BaZnCl4 (Pbcn): theory against experiment

### Volume
| source | value | notes |
|---|---|---|
| GGA-PBEsol | 27.65 Å³/atom | calculated |
| r2SCAN+rVV10 | 27.9 Å³/atom | calculated |
| r2SCAN+D4 | 28.27 Å³/atom | calculated |
| r²SCAN | 28.68 Å³/atom | calculated |
| PET-OMat-S+D3(BJ) (machine-learned potential) | 28.42 Å³/atom | calculated |
| HSE | 29.16 Å³/atom | calculated |
| lab | 28.37 Å³/atom | diffraction |